DFT results

Q: What does r²SCAN give for CsCu2I3 (Cmcm) (biaxially strained by +2.25% in the (010) plane)?
A: The longest Cs bond length in the first coordination shell is 4.125 Å.

Q: What does HSE06 give for BaPbTi2O6 (I4mm) (biaxially strained by +2% in the (110) plane) (remark: doubtful: the k-points may have missed a band edge, or a crossing of bands)?
A: The calculated minimum direct band gap is 3.761 eV.

Task: estimate the PBE+D3(BJ) result for VPt2Se4Te2 (P-3m1) ((0001)-plane biaxial strain: +2%, cell clamped out of plane).
Answer: mean NN distance 2.603 Å, shortest bond length from Te to its first coordination sphere 2.635 Å and longest Te bond length in the first coordination shell 2.635 Å

Task: estimate the PBEsol result for FeCo3 (Pm-3m).
Answer: mass density 9.141 g/cm³, mean NN distance 2.463 Å, unit cell dimension a 3.483 Å and shortest distance between cobalt and a neighbouring atom 2.463 Å

Task: estimate the MACE-MPA-0 (machine-learned potential) result for BaCaRuO4 (I4mm).
Answer: cell volume per atom 14.4 Å³/atom

Q: What does PBEsol give for CoSbS2Te2 (P-6m2)?
A: The mass density is 6.521 g/cm³, the mean NN distance is 2.681 Å, the unit cell dimension a is 3.400 Å, the unit-cell edge length c is 12.72 Å and the average distance from the Co site to its 6 nearest neighbors is 2.274 Å.

Task: estimate the PBE result for IrCoNi2Si4 (Pm) (biaxially strained by +1.2% in the (001) plane).
Answer: N(E) within ~0.2 eV of EF 0.368 states/eV per atom, strain energy 3.385 meV atom⁻¹ and mean in-plane normal stress in the tension-positive convention 3.504 GPa

Task: estimate the vdW-DF-C09 result for ordered Si0.5Ge0.125Sn0.375 (Cmm2) (remark: doubtful: it includes the strain energy of another functional's geometry).
Answer: formation energy per atom 0.13 eV per atom

Task: estimate the BLYP+D3 result for caesium copper trichloride (C222_1).
Answer: cell volume per atom 29.0 Å³/atom
In experiments on CsCuCl3 (P6122), the volume is 26.94 Å³/atom (diffraction).

Q: What does LAK give for lithium scandium tetrafluoride (R-3m) (remark: doubtful)?
A: The me* is 7.30 m_e.

Task: estimate the HSE06@PBE result for Ba3Zr2HfO9 (P-3m1).
Answer: calculated VBM–CBM gap 5.09 eV

Task: estimate the RPBE result for Mg2GeSiO6 (Cc) (+3% shear strain between [100] and [010]).
Answer: me* 0.46 m_e